Computed values

cubic perovskite SrRuO3
functional: DFT (r2SCAN)
spin-wave stiffness coefficient: 260 meV Å²
exchange stiffness A: 3.5 pJ/m
lab value: SrRuO3 (Pnma): spin stiffness 94.2 meV Å² (at 10 K, by inelastic neutron scattering, on coaligned single crystals)

orthorhombic FrMn(O2)Cl3 [Pcca, #54]
functional: r²SCAN+U+rVV10
largest magnetic moment from the spin density integrated over an atomic sphere: 3.68 μB
altermagnetic stabilisation energy, min E_other − min EAM: -0.6 meV per magnetic atom

tetragonal VNi2Pt [I-4m2, #119]
functional: DFT (r2SCAN)
V quadrupolar asymmetry parameter ηQ: 0.71
EFG tensor eigenvalue Vzz for Pt: -1.87 ×10²¹ V/m²
Pt quadrupolar asymmetry parameter ηQ: 0.01

TaSi2(10-10) on top of YGe3(010)
functional: r²SCAN+rVV10
remark: the work of separation and contact potential missed their lab checks
work of interfacial separation: 2.44 J/m²
contact potential Vc: -1.10 eV

Y3Pd2AuIn3 [P-62m]
functional: DFT (r2SCAN)
EFG tensor eigenvalue Vzz for Au: 14.6 ×10²¹ V/m²
Au quadrupolar asymmetry parameter ηQ: 0.00
size of the Au NMR quadrupolar coupling CQ: 194 MHz
maximum gold nuclear quadrupole resonance (NQR) frequency: 96.8 MHz

tetragonal Fe4Ni3 [I4/mmm, #139]
functional: r²SCAN+SOC
MAE density: 0.36 MJ/m³
E_MAE: 0.026 meV per magnetic atom
magnetocrystalline anisotropy field μ₀H_A: 0.45 T
dimensionless magnetic hardness (κ): 0.34
theoretical (BH)_max: 561 kJ/m³

SrSi7P10 [P1]
functional: DFT (r2SCAN)
root-mean-square displacement of Sr along one axis at 0 K: 0.059 Å
root-mean-square displacement of Si along one axis at 0 K: 0.049 Å
root-mean-square displacement of P along one axis at 0 K: 0.050 Å

orthorhombic SrSnO3 [Cmcm, #63], Sn self-interstitial, under the most favorable growth conditions for the defect
functional: r²SCAN with HSE06 band edges
remark: further charges may be stable
formation energy at the VBM for charge state +3: -1.93 eV
formation energy at the VBM for charge state +2: -0.49 eV

trigonal AlCrF6 [P-31c, #163]
functional: r²SCAN+SOC
MAE density: -0.10 MJ/m³
E_MAE: -0.055 meV per magnetic atom

Hf2Ni/Ga2AsSb(001)
functional: r²SCAN with HSE06 band edges
remark: this method failed its lab check
Schottky barrier height for electrons: 0.03 eV
Schottky barrier height for holes: 0.39 eV

YCuS2 [P212121]
functional: r²SCAN+SOC
remark: The undoped crystal's own electrons and holes change the coefficient by 10 μV/K or more up to 10¹⁸ per cm³ at 900 K, and the second set's often at heavier doping and lower temperature too. Those values hang on the gap, and on giving electrons and holes the same relaxation time. r2SCAN usually makes a gap too narrow. HSE06 gives these bands a gap of 2.10 eV
intrinsic electron or hole concentration at 600 K: 2.5e+14 cm⁻³

hexagonal Y3Mg3CuAuGa [P-6, #174], 197Au Mössbauer spectroscopy
functional: DFT (r2SCAN)
QS(Au): 2.58 mm/s
EFG tensor eigenvalue Vzz for Au: 24.4 ×10²¹ V/m²
Au quadrupolar asymmetry parameter ηQ: 0.00

SrMg3TiN4 [I41/a], Nb on Ti's site, in the growth that favours it most
functional: r²SCAN with HSE06 band edges
formation energy with the Fermi level at midgap: -0.65 eV

Li3NbO4 [P2/c], Li on Nb's site, in the growth that favours it most
functional: r²SCAN with HSE06 band edges
formation energy at the VBM for charge state -3: 11.08 eV
formation energy at the VBM for charge state -4: 14.11 eV

tetragonal SrVH2O [I4/mcm, #140]
functional: r²SCAN+SOC
MAE density: -0.043 MJ/m³
E_MAE: -0.015 meV per magnetic atom

monoclinic Pb2(C2O4)Cl2 [C2/m, #12], hole carriers
functional: HSE06+SOC
S (300 K, doping 1e+18 cm⁻³): 683 μV/K
S (300 K, doping 1e+19 cm⁻³): 485 μV/K
S (300 K, doping 1e+20 cm⁻³): 291 μV/K
S (300 K, doping 1e+21 cm⁻³): 128 μV/K